Simulation summary

ScSbCo2O6 in #146 was studied in PBEsol (remark: not the ground state), where its maximum spin magnetic moment on a single atom equals 2.527 μB.

PbRuTeO6 in #149 (-1% biaxial strain in the (0001) plane) was studied in HISS, where its maximum spin magnetic moment on a single atom equals 1.367 μB, its strain energy E_s equals 2.821 meV atom⁻¹ and its average in-plane stress (σ_xx + σ_yy)/2 (tensile > 0) equals -3.221 GPa.

Within r2SCAN+rVV10, CoGa2Se4 in I-42m (+1.5% biaxial strain in the (001) plane, other dimensions held) is found to have a maximum spin magnetic moment on a single atom of 2.388 μB, a strain energy E_s of 3.692 meV atom⁻¹ and an average in-plane stress (σ_xx + σ_yy)/2 (tensile > 0) of 1.634 GPa.

Within r2SCAN, Ba2TiMnO6 in #225 (on the lattice of Ba2ZrMnO6) is found to have a maximum spin magnetic moment on a single atom of 2.723 μB.

VInAsF6 in #143 (on the lattice of VInSbF6) was studied in HSE06 (remark: doubtful: it relaxed to a cell whose proportions differ from the given one's by over 8%), where its maximum spin magnetic moment on a single atom equals 2.383 μB.

ErSF in #129 was studied in optB86b-vdW+U+SOC (remark: not the ground state), where its maximum spin magnetic moment on a single atom equals 2.839 μB and its largest orbital moment magnitude on any atom equals 3.887 μB.

Within HSE06, Ce2O2Se in #164 is found to have a maximum spin magnetic moment on a single atom of 0.942 μB.

Within r2SCAN, VInF3 in #221 is found to have a maximum spin magnetic moment on a single atom of 2.413 μB.

Within PBEsol+U, Mg2NiO3 in #71 (-1.5% uniaxial strain along [100], other dimensions held) is found to have a maximum spin magnetic moment on a single atom of 1.747 μB, a strain energy E_s of 2.441 meV atom⁻¹ and a uniaxial stress σ (positive in tension) of -5.476 GPa.

NbCoPb in #216 (on the lattice of NbIrPb) was studied in HSE06, where its maximum spin magnetic moment on a single atom equals 1.470 μB.

BaMnWO6 in #149 (+2% uniaxial strain along [11-20]) was studied in LAK, where its maximum spin magnetic moment on a single atom equals 2.898 μB.

Within r2SCAN, ZnCrF6 in #148 (-1.2% uniaxial strain along [0001]) is found to have a maximum spin magnetic moment on a single atom of 1.731 μB, a strain energy E_s of 0.377 meV atom⁻¹ and a uniaxial stress σ (positive in tension) of -0.832 GPa.

Within r2SCAN+rVV10, CoC2N2S2 in C2/m (at 2 GPa) is found to have a maximum spin magnetic moment on a single atom of 2.457 μB. In the lab, CoC2N2S2 (C2/m) at ambient pressure shows an ordered moment of 3.02 μB (for Co, 1.5 K, neutron powder diffraction).

Within LDA+U, NaFeSe3 in R-3 is found to have a maximum spin magnetic moment on a single atom of 3.179 μB.

Within PBEsol+SOC, SrCuO6I in #149 (+0.75% uniaxial strain along [1-100]) is found to have a maximum spin magnetic moment on a single atom of 0.872 μB and a largest orbital moment magnitude on any atom of 0.074 μB.

Within HSE06, RbNa2Ce3S6 in #12 is found to have a maximum spin magnetic moment on a single atom of 0.982 μB.